- monoclinic Ag$_4$MnVO$_6$ (space group #15): PBE+U maximum site-projected spin moment 3.930 Bohr magnetons
- monoclinic NiTeO$_3$F (space group #14): PBE+U maximum site-projected spin moment 1.780 Bohr magnetons
- orthorhombic KTiOSe (space group #25): LAK maximum site-projected spin moment 0.859 Bohr magnetons
- LiCoF4 (space group P21/c): DFT-PBE (remark: not the ground state) maximum site-projected spin moment 3.115 Bohr magnetons; vs lab value: ordered moment 3.62 μB (for Co, at 2 K, by neutron diffraction, on a powder)
- cubic NaLiMn$_4$S$_8$ (space group #216): DFT-PBEsol maximum site-projected spin moment 2.496 Bohr magnetons
- rutile-type vanadium(II) fluoride, +1% biaxial strain parallel to (001): DFT-PBEsol maximum site-projected spin moment 2.690 Bohr magnetons, E(ε) − E(0) 0.714 meV atom⁻¹, mean biaxial stress (tension positive) 1.414 GPa
- Ba4CoPd4Si5 (space group Cmcm): DFT-PBE maximum site-projected spin moment 0.000 Bohr magnetons
- VNbS$_4$, 2D sheet, uniaxial ε = +2% along the shortest lattice translation: HSEsol maximum site-projected spin moment 1.489 Bohr magnetons